Computed values

| Formula | Symmetry | System | Functional | Remark | Result | measured |
|---|---|---|---|---|---|---|
| In2AlP2As | #119 | +1.6% (001) biaxial strain, out-of-plane dimension fixed | M06-SX | - | computed direct band gap 1.632 eV | - |
| CGe3Si6 | Imm2 | - | HSE | - | computed direct band gap 0.481 eV; hole effective mass (harmonic mean over directions) 0.213 m₀ | - |
| YScInN3 | #44 | - | r²SCAN | - | m_e* 0.42 m₀ | - |
| Ta4GeC2P | P-6m2 | - | HISS | - | computed E_g 0.00 eV | - |
| PtPbF6 | #148 | - | r²SCAN | - | Θ_D (elastic) 144.5 K | - |
| TiNbRu3Al | #38 | - | r²SCAN | - | minimum optical phonon frequency ω_min at the Γ point (imaginary modes negative) 134.7 cm^-1 | - |
| ScNbO4 (scandium niobate) | #88 | - | DFT-LDA | doubtful: it includes the strain energy of another functional's geometry | formation energy per atom -3.44 eV atom⁻¹ | - |
| Ba2LaRuO6 | #148 | -1% [0001] uniaxial strain | PET-OMat-S+D3(BJ) (machine-learned potential) | not the ground state | volume per atom 15.7 Å3/atom | unstrained Ba2LaRuO6 (P-1): volume = 15.59 Å³/atom (diffraction) |
| SrMn2P2 | #164 | fixed CaMn2P2 cell | PBEsol+U+SOC | - | electronic density of states near the Fermi level (within about 0.2 eV) 0.692 states/eV per atom; maximum local spin moment 1.609 μ_B; maximum on-site orbital magnetic moment (absolute value) 0.008 μ_B | - |
| Hf5GaN4 | I4/m | at 6 GPa | PET-MAD-S 1.6 (machine-learned potential) | without LO-TO splitting | highest Γ-point phonon frequency 528 cm^-1 | - |
| chalcopyrite zinc tin nitride | - | - | PET-OMat-S (machine-learned potential) | without LO-TO splitting | highest Γ-point phonon frequency 622 cm^-1 | - |
| KRb3Sr4Bi4 | I4mm | +3.6% biaxial strain in the (001) plane, other dimensions held | HSE | - | nearest-neighbor distance averaged over all atoms 3.531 Å; d_min(Sr–first shell) 3.417 Å; longest Sr–neighbour distance in the first coordination sphere 3.440 Å | - |